Calculated properties

Stillinger-Weber (force field) predicts that HgCd2SeTe2 (Cm) (+3.38% [001]/[010] shear strain) (remark: without LO-TO splitting) has an ω_max(Γ) of 233 1/cm.

DFT-LDA gives NiFeMn2 (Pmm2) an electronic DOS in a window of about ±0.4 eV centered on the Fermi energy of 1.240 states/eV per atom.

DFT-LDA gives TiPdGe (P-62m) an electronic DOS in a window of about ±0.2 eV centered on the Fermi energy of 0.562 states/eV per atom.

HISS+SOC gives Cu4AuCa (F-43m) a theoretical energy gap of 0.0 eV.

In experiments on ZrO2 (monoclinic, P21/c), the smallest direct gap is 5.3 eV (electron energy loss spectroscopy). HSE gives fluorite ZrO2 a theoretical minimum direct band gap of 5.310 eV.

DFT-LDA predicts that ordered Zr0.5Ti0.5Se2 (C2/m) has an electronic DOS in a window of about ±0.2 eV centered on the Fermi energy of 0.184 states/eV per atom.

PET-OMat-S (machine-learned potential) gives VLi2I3F (Immm) a cell volume per atom of 28 Å³ per atom.

r²SCAN+D3(BJ)-ATM predicts that HfTi2N3 (Immm) has a heat of formation of -2.0 eV per atom.

GGA-PBEsol predicts that Ni2CuMo (I-4m2) has a heat of formation of 0.1 eV per atom.

GGA-PBEsol predicts that Li2Ca2Br3Cl3 (P1) has a static dielectric constant of 9.

PET-OMat-S+D3(BJ) (machine-learned potential) predicts that ZrHfN2O (I4mm) has a lowest zone-center optical phonon frequency (negative if imaginary) of 157.3 1/cm, a mean phonon thermal conductivity κph at a temperature of 300 K of 11.73 W/(m·K), a lattice thermal conductivity κ⊥ (normal to c) at room temperature of 14.12 W/(m·K), a c-axis phonon thermal conductivity κph at room temperature of 6.964 W/(m·K) and an orientation-averaged phonon thermal conductivity at room temperature for isotopically pure material of 11.79 W/(m·K).

r²SCAN predicts that VZr2C3 (P4/mmm) (using the Ta2VC3 cell parameters) has a theoretical energy gap of 0.0 eV.

SG4 predicts that In (Cmcm) has a lowest zone-center optical phonon frequency (negative if imaginary) of 34.09 1/cm.

r²SCAN gives AlMgIrTi (F-43m) a lowest zone-center optical phonon frequency (negative if imaginary) of 173.9 1/cm, a mean phonon thermal conductivity κph at a temperature of 300 K of 10.66 W/(m·K) and an orientation-averaged phonon thermal conductivity at room temperature for isotopically pure material of 10.82 W/(m·K).

GGA-PBEsol gives Sn3Cd5Se8 (R-3m) a bulk modulus K of 65 GPa.

rVV10 gives ordered MgBr0.25Cl0.25I1.5 (Cm) a heat of formation of -1.5 eV per atom.